Calculated properties

When Li2Se in Fdd2 is calculated with GGA-PBEsol, the static dielectric constant is 10.
When Sr<sub>3</sub>SeTe<sub>2</sub> in Immm, no. 71 is calculated with r²SCAN, the static dielectric constant is 11.
When alpha-ZnP2 in P43212 (+4.5% shear strain between [001] and [100]) is calculated with r²SCAN, the static dielectric constant is 10. Experiment gives unstrained ZnP2 (P21/c) a static permittivity of 9.3 (along c).
We ran GGA-PBEsol on CdRbSbBr3Cl3 in #1 (-0.8% uniaxial deformation along [100]) and found that its static dielectric constant is 11.
We ran r²SCAN on RhAsSe in P213 (at 20 GPa) and found that its static dielectric constant is 21.
When Li<sub>3</sub>Cl<sub>2</sub>At in Imm2, no. 44 (+2.4% biaxial strain in the (001) plane) is calculated with r²SCAN, the static dielectric constant is 6.
When Rb<sub>2</sub>NaNbO<sub>4</sub> in I-42m, no. 121 is calculated with GGA-PBEsol, the static dielectric constant is 6.
When K3Li3P2 in R-3m is calculated with GGA-PBEsol, the static dielectric constant is 16.
We ran GGA-PBEsol on Cu<sub>4</sub>TiTeS<sub>3</sub> in Cm, no. 8 and found that its static dielectric constant is 12.
When Na<sub>3</sub>SbS<sub>2</sub>Se<sub>2</sub> in Fmm2, no. 42 is calculated with GGA-PBEsol (remark: doubtful), the static dielectric constant is 13.
We ran GGA-PBEsol on rocksaline MgMoN<sub>2</sub> (-1% uniaxial strain along [0001]) and found that its static dielectric constant is 15.
When MgZnCdS<sub>3</sub> in P1, no. 1 is calculated with GGA-PBEsol, the static dielectric constant is 8.
When K<sub>2</sub>SCl<sub>6</sub> in C2/m, no. 12 is calculated with GGA-PBEsol, the static dielectric constant is 10.
We ran GGA-PBEsol on Ca<sub>2</sub>MgS<sub>3</sub> in P-3m1, no. 164 and found that its static dielectric constant is 13.
We ran GGA-PBEsol on BaNiF6 in R-3 and found that its static dielectric constant is 11.
When Sc<sub>2</sub>InAl<sub>3</sub>N<sub>6</sub> in Pm, no. 6 is calculated with GGA-PBEsol, the static dielectric constant is 34.
We ran GGA-PBEsol on LiTlZrF<sub>6</sub> in P312, no. 149 and found that its static dielectric constant is 10.
When ordered Ga<sub>0.2</sub>Al<sub>0.8</sub>N in I4/m, no. 87 is calculated with GGA-PBEsol, the static dielectric constant is 22.
We ran GGA-PBEsol on CsRbLi<sub>3</sub>Br<sub>5</sub> in Cm, no. 8 and found that its static dielectric constant is 9.
When SrCdO2 in Pnma (on the lattice of SrZnO2) is calculated with GGA-PBEsol (remark: doubtful), the static dielectric constant is 13.
When SnGe<sub>2</sub>SiTe<sub>8</sub> in P-4, no. 81 is calculated with r2SCAN+D3(BJ)-ATM (remark: doubtful), the static dielectric constant is 13.
We ran GGA-PBEsol on CsLiHgSe<sub>2</sub> in I-4m2, no. 119 (remark: doubtful) and found that its static dielectric constant is 14.
We ran r²SCAN on ScCuO<sub>2</sub> in P-42<sub>1</sub>m, no. 113 (remark: doubtful) and found that its static dielectric constant is 31.
When Ba<sub>2</sub>CN<sub>2</sub>BrI in Cm, no. 8 (at 6 GPa) is calculated with GGA-PBEsol, the static dielectric constant is 8.
We ran GGA-PBEsol on BaMgAsBr in P4/nmm, no. 129 and found that its static dielectric constant is 17.
When ordered Mg<sub>0.8</sub>Zn<sub>0.2</sub>S in R3m, no. 160 is calculated with r²SCAN, the static dielectric constant is 7.
When SnSi<sub>5</sub>C<sub>6</sub> in C222, no. 21 is calculated with GGA-PBEsol, the static dielectric constant is 11.
When Rb<sub>3</sub>GaP<sub>2</sub>O<sub>8</sub> in C2/m, no. 12 is calculated with GGA-PBEsol, the static dielectric constant is 10.
We ran GGA-PBEsol on Na<sub>2</sub>Hf<sub>3</sub>ZrN<sub>6</sub> in Cm, no. 8 and found that its static dielectric constant is 33.
When MgSbSe2Br in C2/m is calculated with GGA-PBEsol, the static dielectric constant is 24.
We ran GGA-PBEsol on BaIn<sub>2</sub>O<sub>4</sub> in Fd-3m, no. 227 (at 6 GPa) and found that its static dielectric constant is 10.
When Mg2Zn2CdO5 in Cm is calculated with r²SCAN, the static dielectric constant is 8.